Calculations on GaAl$_{3}$Te$_{5}$ (space group No. 155) with HSE yield a calculated least direct gap of 1.70 eV and a calculated band gap with spin-orbit coupling of 1.59 eV.

Calculations on a (0001)-oriented Pt$_{7}$Cu$_{2}$ surface (space group No. 162) with r²SCAN yield a surface energy of 1.30 J/m2.

Calculations on a (001)-oriented KW$_{2}$O$_{4}$F$_{5}$ surface (space group No. 13) with HSE06, as a correction to r2SCAN+rVV10 yield an ionisation energy by HSE06 of 10.31 eV and an electron affinity by HSE06 at the most stable face of 5.89 eV.

With r²SCAN, we obtain for a (110)-oriented ScRu$_{8}$Si$_{7}$ surface (space group No. 221) (slab: large) an adsorption energy of C by r2SCAN of 2.22 eV, an adsorption energy of O by r2SCAN of -0.78 eV and an adsorption energy of C less that of O by r2SCAN of 3.01 eV.

With r²SCAN, we obtain for Ti$_{3}$Te$_{2}$O$_{12}$ (space group No. 150) a bulk modulus of 70 GPa.

With GGA-PBEsol, we obtain for silver tantalate (space group No. 62) a shear modulus of 62 GPa and a Young's modulus of 168 GPa.

Calculations on a neutral vacant O site (Va$_{O}$) in MnTi$_{2}$O$_{6}$ (space group No. 14) (oxygen chemical potential at its upper limit) with r²SCAN yield a formation energy of 2.50 eV.

Calculations on Pr$_{2}$SnS$_{5}$ (space group No. 55) with r²SCAN yield a formation energy of -1.69 eV/atom.

With r²SCAN, we obtain for Fe$_{3}$Ni$_{3}$In$_{2}$N$_{2}$ (space group No. 166) a volume of 11.7 Å³/atom.

Calculations on La$_{2}$ThV$_{2}$N$_{6}$ (space group No. 139) with GGA-PBEsol yield a formation energy of -1.53 eV/atom.

Calculations on IrTaO$_{4}$ (space group No. 113) with r²SCAN yield a density of 10.69 g/cm³, an energy above competing phases of 84 meV/atom and a cohesive energy of 6.48 eV/atom.

Calculations on BeGeN$_{2}$ (space group No. 26) with HSE yield a calculated band gap of 4.86 eV. In the lab, BeGeN2 (Pmc21) shows a band gap of 4.9 eV (powder, diffuse reflectance).